Computed values

Q: What does LDA give for a (111) film of La3In (about 9 Å thick, with Sn for the outermost In)?
A: The calculated energy band gap is 0.00 eV.

Q: What does HSE06@PBE give for a sheet of Bi6SeS2Te6?
A: The calculated energy band gap is 1.47 eV.

Task: estimate the PBE result for GeC7 (#215).
Answer: calculated energy band gap 2.36 eV

Task: estimate the PBE0@PBE result for the (111) face of C (#227) (10.3 Å film, hydrogen-capped).
Answer: calculated energy band gap 4.06 eV
Experiment gives bulk C (diamond, Fd-3m) a band gap of 5.4 eV (300 K).

Task: estimate the LDA result for the (001) surface of CuSe2 (Pa-3) (9.1 Å film).
Answer: calculated energy band gap 0.00 eV
In the lab, bulk CuSe2 (Pa-3) shows a band gap of 0 eV (a metal, no gap).

Task: estimate the PBEsol result for In5N2P2As (#119).
Answer: calculated energy band gap 0.00 eV

Task: estimate the HSE06@PBE result for the (110) face of Cs2SnBr2I4 (#44) (6.9 Å film).
Answer: calculated energy band gap 1.69 eV
As measured, Cs2SnBr2I4 (alloy, Fm-3m) has an optical gap of 1.4 eV (film, UV-vis-NIR absorption edge).

Task: estimate the PBEsol result for the (010) face of YTaO4 (#14) (9.9 Å film).
Answer: calculated energy band gap 3.63 eV
Experiment gives bulk YTaO4 (phase not stated) an optical gap of 5.0 eV (luminescence excitation spectrum).

Q: What does HSE06@PBE give for the (010) face of HfZrO4 (#59) (7.1 Å film)?
A: The calculated energy band gap is 5.41 eV.

Q: What does rev-vdW-DF2 give for tetragonal BiOI (P4/nmm)?
A: The calculated energy band gap is 1.49 eV.
As measured, BiOI (P4/nmm) has a band gap of 1.8 eV (PbFCl type, approximate).

Task: estimate the r²SCAN result for the (11-20) face of GaAlSb2 (#160) (13.2 Å film).
Answer: calculated energy band gap 0.91 eV

Q: What does BLYP give for the (110) face of L10 FePd (9.4 Å film)?
A: The calculated energy band gap is 0.00 eV.

Q: What does HSE06 give for a (100) film of HfTiO4 (about 8 Å thick, with Se for the outermost O)?
A: The calculated energy band gap is 3.95 eV.

Q: What does r²SCAN give for HfZrSi4 (#22)?
A: The calculated energy band gap is 0.00 eV.

Q: What does GW (G0W0@PBEsol) give for rock-salt LiCl (Fm-3m)?
A: The calculated energy band gap is 8.92 eV.
Measurements on it find a band gap of 9.4 eV.

Task: estimate the SCAN result for a (010) film of TiSi (about 10 Å thick, with Hf for the outermost Ti).
Answer: calculated energy band gap 0.00 eV

Task: estimate the PBEsol result for the (110) face of β-MoGe2 (9.4 Å film).
Answer: calculated energy band gap 0.00 eV
When bulk MoGe2 (phase not stated) is measured, the band gap is 0 eV (metallic, no gap).

Task: estimate the PBE+D3(BJ) result for a sheet of SnSSe (Pmn21) (1 layer).
Answer: calculated energy band gap 0.95 eV
Measurements on SnSSe (alloy, P-3m1) find a band gap of 1.59 eV (nanostructure, diffuse reflectance).

Q: What does HSE06 give for the (100) face of SiSn (#25) (6.4 Å film, hydrogen-capped)?
A: The calculated energy band gap is 2.03 eV.

Task: estimate the PBEsol result for the (111) face of fluorite-type Al2Cu (9.9 Å film).
Answer: calculated energy band gap 0.00 eV
Experiment gives bulk Al2Cu (Al2Cu type, I4/mcm) a band gap of 0 eV (a metal, no gap).

Task: estimate the optB88-vdW result for HfNb3S8 (#164).
Answer: calculated energy band gap 0.00 eV

Q: What does revTPSS give for L10 NiPd?
A: The calculated energy band gap is 0.00 eV.

Task: estimate the GLLB-SC result for the (110) face of cubic CdF2 (9.4 Å film).
Answer: calculated energy band gap 6.36 eV
Measurements on bulk CdF2 (Fm-3m) find a band gap of 7.8 eV (an indirect gap, at an unstated temperature).

Task: estimate the LDA result for Bi2Sb2S3Se3 (#8).
Answer: calculated energy band gap 0.24 eV